{"formula": "B1 chromium nitride", "xc": "MACE-MPA-0 (machine-learned potential)", "remark": "not the ground state", "compression modulus [GPa]": 145, "experimental value": "bulk modulus 257 GPa (powder, 300 K, synchrotron X-ray diffraction in a large-volume press)"}
{"formula": "Al3CuPt", "sg": "P3m1, trigonal", "xc": "PET-OMat-S (machine-learned potential)", "compression modulus [GPa]": 122}
{"formula": "cinnabar-type HgSe", "sg": "P3221", "case": "on the lattice of HgS", "xc": "PBE+D3(BJ)", "compression modulus [GPa]": 49, "experimental value": "unstrained HgSe (F-43m): bulk modulus 48.3 GPa"}
{"formula": "Hg2SSe", "sg": "P3m1", "xc": "PET-OMat-S (machine-learned potential)", "compression modulus [GPa]": 44}
{"formula": "MoThB4", "sg": "Cmmm, orthorhombic", "xc": "r2SCAN", "compression modulus [GPa]": 225}
{"formula": "YGa2AlN4", "sg": "Pm", "xc": "PET-OMAD-S (machine-learned potential)", "compression modulus [GPa]": 155}
{"formula": "ZnHgS2", "sg": "P3m1, trigonal", "xc": "Stillinger-Weber (force field)", "compression modulus [GPa]": 87}
{"formula": "CrTa5C6", "sg": "C2/m, monoclinic", "xc": "PET-OMat-S (machine-learned potential)", "compression modulus [GPa]": 306}
{"formula": "Bi2Mg2Ba", "sg": "P-3m1, trigonal", "xc": "PET-OMat-S (machine-learned potential)", "compression modulus [GPa]": 32}
{"formula": "K", "sg": "Im-3m", "xc": "LDA", "compression modulus [GPa]": 4, "experimental value": "bulk modulus 3.1 GPa (isothermal, static compression)"}
{"formula": "PtNi", "sg": "Pm-3m, cubic", "case": "at 1.5 GPa", "xc": "EAM (force field)", "compression modulus [GPa]": 217}
{"formula": "chalcopyrite copper gallium telluride", "sg": "I-42d, tetragonal", "xc": "PET-MAD-S 1.6 (machine-learned potential)", "compression modulus [GPa]": 51, "experimental value": "bulk modulus 51.5 GPa (from speeds of sound)"}
{"formula": "PtAl2 (platinum dialuminide)", "sg": "I4/mcm, tetragonal", "xc": "r2SCAN", "compression modulus [GPa]": 146}
{"formula": "AgLi2Br3", "sg": "C2/m, monoclinic", "xc": "SevenNet-0+D3(BJ) (machine-learned potential)", "compression modulus [GPa]": 33}
{"formula": "NiIrCo6", "sg": "P-6m2, hexagonal", "xc": "PET-OMat-S (machine-learned potential)", "compression modulus [GPa]": 177}
{"formula": "PtMoTi2", "sg": "Fm-3m, cubic", "xc": "PBEsol", "compression modulus [GPa]": 212}
{"formula": "PbC3", "sg": "P-4m2, tetragonal", "case": "on the lattice of SnC3", "xc": "PBE", "compression modulus [GPa]": 234}
{"formula": "RuPtGeSi", "sg": "P2_1, monoclinic", "xc": "PET-OMat-S (machine-learned potential)", "compression modulus [GPa]": 185}
{"formula": "ScN (scandium nitride)", "sg": "Fm-3m, cubic", "case": "on the lattice of InN", "xc": "MACE-MPA-0 (machine-learned potential)", "compression modulus [GPa]": 135, "experimental value": "ScN (Fm-3m): bulk modulus 221 GPa (powder, synchrotron XRD in a diamond anvil cell to 53.9 GPa)"}
{"formula": "Cd2SSe", "sg": "R3m, rhombohedral", "xc": "PBE+D3", "compression modulus [GPa]": 57}
{"formula": "Sn5SeTe4", "sg": "I4/mmm", "xc": "rev-vdW-DF2", "compression modulus [GPa]": 42}
{"formula": "Ni7Si4", "sg": "P-6m2, hexagonal", "xc": "MACE-MPA-0 (machine-learned potential)", "compression modulus [GPa]": 180}
{"formula": "PbLiAs", "sg": "P4_2/mmc, tetragonal", "xc": "PBE", "compression modulus [GPa]": 33}
{"formula": "ZnCdTe2", "sg": "P3m1, trigonal", "xc": "PBE", "compression modulus [GPa]": 38}
{"formula": "YKS2", "sg": "R-3m, rhombohedral", "xc": "PET-MAD-S 1.6 (machine-learned potential)", "compression modulus [GPa]": 46}
{"formula": "Mo3WS8", "sg": "Pmm2, orthorhombic", "xc": "PET-OMAD-S+D3(BJ) (machine-learned potential)", "compression modulus [GPa]": 81}
{"formula": "B1 lanthanum phosphide", "xc": "PET-OMAD-S (machine-learned potential)", "compression modulus [GPa]": 68, "experimental value": "bulk modulus 67 GPa"}
{"formula": "GeSi11", "sg": "Cm, monoclinic", "xc": "PET-MAD-S 1.6 (machine-learned potential)", "compression modulus [GPa]": 86}
{"formula": "CuAu-ordered GaInP2", "sg": "P-4m2, tetragonal", "xc": "PBE", "compression modulus [GPa]": 67}
{"formula": "In2TeSe", "sg": "P63mc", "xc": "r2SCAN+D3(BJ)", "compression modulus [GPa]": 24}
{"formula": "Pb3S2Se", "sg": "P-3m1", "xc": "PBEsol", "compression modulus [GPa]": 58}
{"formula": "anti-Ruddlesden-Popper Bi2Ba4O", "xc": "LDA", "compression modulus [GPa]": 42}